Computed values

compound & symmetry & case & method & remark & result & experiment \\
\hline
Ga5P4As & Cm & - & SevenNet-l3i5 (machine-learned potential) & - & lowest zone-centre optic mode frequency (negative when imaginary) 76.13 cm⁻¹ & - \\
Ge$_3$N$_4$ & - & (0001)-cut slab, approx. thickness 8 Å, As instead of the outermost N & PBE0@PBE & - & computed E$_g$ (direct) 2.766 eV & - \\
ScBi$_2$SbTe$_6$ & Cm & nanosheet, number of layers: 2 & PBE+D3(BJ) & - & computed E$_g$ (direct) 0.598 eV & - \\
ZnAl$_2$O$_4$ spinel & - & - & rigid-ion Morse (force field) & - & volume 9.3 Å³/atom & volume 9.46 Å³/atom (diffraction) \\
ordered In$_{0.5}$GaAl$_{0.5}$O$_3$ & R3 & neutral missing Ga atom (site 1 of 2), cell size N$_{atoms}$ = 40 & GGA-PBEsol & - & total magnetic moment per cell 3 Bohr magnetons; maximum local spin moment 0.381 Bohr magnetons & - \\
Li3Ag3Cl5Br & P3m1 & neutral Li vacancy (site 1 of 3), 36-atom cell, from the pure elements & GGA-PBEsol & - & E$_{form}$ 3.35 eV & - \\
WSiC$_2$ & R3m & (11$\bar{2}$0) slab, 4.6 Å thick & rev-vdW-DF2 & doubtful: it includes the strain energy of another functional's geometry & surface energy 2.31 J/m^2 & - \\
ScIn3O6 & Pc & - & r²SCAN & - & average distance between In and its 6 nearest neighbours 2.203 angstrom; average distance between Sc and its 6 nearest neighbours 2.143 angstrom & - \\
zinc-blende CdS & F-43m & (110) surface, 16.7 Å film & PW91 & - & computed bandgap energy 1.37 eV & bulk CdS (sphalerite, F-43m): band gap 2.42 eV (298 K) \\
LiCaN (lithium calcium nitride) & Pnma & (010) slab, 7.3 Å thick & HSE06@PBE & - & ionization potential 3.78 eV & - \\
Ge$_2$Si$_3$C$_3$Sn$_2$ & P3m1 & Al incorporated on the Ge sublattice (4-fold site), 25% Al substitution & LAK & - & electronic density of states near the Fermi level (within about 0.4 eV) 0.091 states/eV per atom & - \\
TiPtSe2Te2 & P3m1 & sheet, 2 layers & PBE+D3(BJ) & - & computed bandgap energy 0.00 eV & - \\
fully lithiated graphite (LiC$_6$) & - & - & r²SCAN & - & electronic density of states near the Fermi level (within about 0.2 eV) 0.152 states/eV per atom & - \\
ordered K$_{0.5}$Na$_{0.5}$H & P4/mmm & (110) slab, 12.8 Å thick & LDA & - & vertical distance between the film's topmost and bottommost nuclei 10.67 angstrom; shortest nearest-neighbor distance 2.310 angstrom & - \\
IrPtGe$_2$ (iridium platinum germanide) & Pmn2$_1$ & - & MACE-MPA-0 (machine-learned potential) & - & G$_{VRH}$ 61.80 GPa; isotropic Young's modulus in the Voigt–Reuss–Hill (VRH) scheme 164.7 GPa; Poisson's ratio from the Hill-averaged bulk and shear moduli 0.333; v$_L$ (polycrystal) 4.262 km s⁻¹; polycrystalline shear wave velocity 2.134 km s⁻¹; θ$_D$ from the mean sound velocity 281.1 K & - \\
NiHI & P63/mmc & (11-20) surface, 11.1 Å film & PET-OMat-S (machine-learned potential) & - & surface energy 0.22 J/m^2 & - \\
SrPdCdGa2 & P4/nmm & (100) surface, 4.4 Å film & GGA-PBE & - & work function φ 3.05 eV & - \\
Nb$_2$C (niobium carbide) & - & (10$\bar{1}$0)-cut slab, thickness: approx. 8 Å & GGA-PBEsol & - & work function φ 3.38 eV & - \\
ordered SnS$_{1.5}$Se$_{0.5}$ & P3m1 & neutral missing Se atom, relative to the pure elements, supercell of 24 atoms & LDA & - & E$_{form}$ 1.44 eV & - \\
ordered NaZn$_{0.5}$Hg$_{0.5}$As & P$\bar{4}$m2 & - & HSEsol & - & computed bandgap energy 0.21 eV & - \\
TiNiSi$_2$ (titanium nickel silicide) & Pmn2$_1$ & (100) slab, 9.5 Å thick & GGA-PBE & - & work function φ 4.30 eV & - \\
CuPt-ordered GaAlAs2 & R3m & (11-20) surface, 8.1 Å film & GGA-PBE & - & avg. NN distance r$_{NN}$ 2.468 angstrom; vertical distance between the film's topmost and bottommost nuclei 6.625 angstrom; shortest nearest-neighbor distance 2.450 angstrom & - \\
SnSSe & Cm & nanosheet, number of layers: 2 & rev-vdW-DF2 & doubtful & EA 5.53 eV & - \\
chalcopyrite-type ZnSnSb$_2$ & - & (110) slab, 8.9 Å thick & HSEsol & - & computed E$_g$ (direct) 1.130 eV & bulk ZnSnSb2 (chalcopyrite, I-42d): band gap 0.4 eV (298 K) \\